Computed values

Formula  Space group  System  Functional  Remark  Result  experiment
FeCoNiPb  F-43m  -  DFT-PBE  -  density of electronic states g(E) within roughly 0.2 eV on either side of the Fermi level 1.277 states/eV per atom; mean magnitude of the group velocity on the Fermi surface 2.008 10⁵ m/s; spin polarisation near the Fermi level -64.74 %; largest atomic spin magnetic moment 2.901 μB  -
ZB GaAs  -  -  DFT-PBE  without LO-TO splitting  highest optical phonon frequency at Γ 252 1/cm  highest zone-centre phonon 268.2 cm⁻¹ (far-infrared ellipsometry)
Si5Sn  R32  -  PET-MAD-S 1.6 (machine-learned potential)  -  ΔHf 0.64 eV/atom  -
Na3ScF6  Fm-3m  -  AM05  -  calculated lowest direct band-gap energy E_dir 5.866 eV  -
YSc2AlN4  Pm  -  DFT-PBEsol  -  volume per atom 13.4 A^3/atom  -
CoTaC2  Pnma  -  DFT-PBE  -  largest atomic spin magnetic moment 0.000 μB  -
CaMn2PAs  P3m1  at 4 GPa  DFT-PBE  -  volume per atom 18.5 A^3/atom  -
GeBi3SbTe7  P3m1  ε_biax = -1.5% in the (0001) plane  DFT (LDA)  -  calculated bandgap energy 0.38 eV  -
PbZnSeTe  P3m1  -  HSE06@PBE  -  calculated lowest direct band-gap energy E_dir 1.891 eV  -
Al8P5As2Sb  R3m  -  DFT-r2SCAN  -  calculated lowest direct band-gap energy E_dir 1.198 eV  -
IrAl5  C2/m  -  MACE-MPA-0 (machine-learned potential)  -  volume per atom 15.1 A^3/atom  -
ordered Ge0.5Si0.5O2  P2  uniaxial strain ε = -1.5% along [001]  rigid-ion Morse (force field)  doubtful: the cell may not be fully relaxed  volume per atom 14.2 A^3/atom  -